Within r2SCAN+D4, Ca2InNbO6 (P21/c) is found to have a volume per atom of 12.4 Å3/atom. In the lab, Ca2InNbO6 (P21/c) shows a volume of 12.52 Å³/atom (diffraction).

Within HSE06, FeB-type TiSi is found to have a volume per atom of 14.5 Å3/atom.

Within HSE06+D3, hcp Ti is found to have a volume per atom of 16.1 Å3/atom. In experiments on it, the volume is 17.66 Å³/atom (diffraction).

Within r2SCAN+D3, Zr2La2O7 (Fd-3m, cubic) is found to have a volume per atom of 14.3 Å3/atom. Experimentally, it has a volume of 14.26 Å³/atom (diffraction).